* theta-Al2O3, +3% [010]/[100] shear strain: AM05 m_e* 0.38 mₑ
* ordered NiGe0.25Si0.75 [Pm, no. 6], +2.4% isotropic strain within the (010) plane: PBE cell volume per atom 12.7 Å³ per atom
* LiTaO3 [Cmcm, no. 63]: PET-MAD-S 1.6 (machine-learned potential) cell volume per atom 13.8 Å³ per atom [experiment: LiTaO3 (R3c): volume 10.57 Å³/atom (293 K, diffraction)]
* InGaAl2O6 [R3], +0.8% uniaxial strain along [0001]: PBE length of lattice vector a 5.046 Å, unit cell dimension c 13.85 Å, crystal density 5.458 g/cm^3, mean nearest-neighbor separation 1.931 Å, shortest Ga–X distance (X in the first shell) 1.952 Å, longest center-to-vertex distance in the Ga coordination polyhedron 2.186 Å
* Ag3Au3GaSb [R3m, no. 160]: PBE cell volume per atom 19.0 Å³ per atom
* TaNbSi [P3m1, no. 156]: PBE (remark: without LO-TO splitting) highest phonon wavenumber at q = 0 (without LO–TO splitting) 414 1/cm
* ordered Hf0.25Ti0.75Ge0.5Si1.5 [P2, no. 3]: PBE cell volume per atom 15.2 Å³ per atom
* ordered Ga0.5Al0.5As [P3m1, no. 156]: PBE crystal density 4.329 g/cm^3, mean nearest-neighbor separation 2.483 Å, length of lattice vector a 4.047 Å, unit cell dimension c 20.00 Å, average of the 4 shortest interatomic distances from the As site 2.486 Å
* HfZrO4 [P-4m2], -1.5% biaxial strain in the (100) plane: HSE06 calculated band gap 5.88 eV
* Ge2SiC [Pmm2, no. 25], +2% uniaxial deformation along [010]: PBE length of lattice vector a 3.206 Å, lattice parameter b 3.886 Å, unit cell dimension c 5.299 Å, crystal density 4.662 g/cm^3, mean nearest-neighbor separation 2.090 Å, shortest Ge–X distance (X in the first shell) 2.152 Å
* ordered HgS0.25Se0.75 [P3m1, no. 156], -2.4% isotropic strain within the (0001) plane: PBEsol strain energy per atom 8.678 meV/atom, ⟨σ_∥⟩ (tension positive) -2.027 GPa
* BiTeF [P63mc, no. 186]: PBEsol+D3(BJ) B_0 43 GPa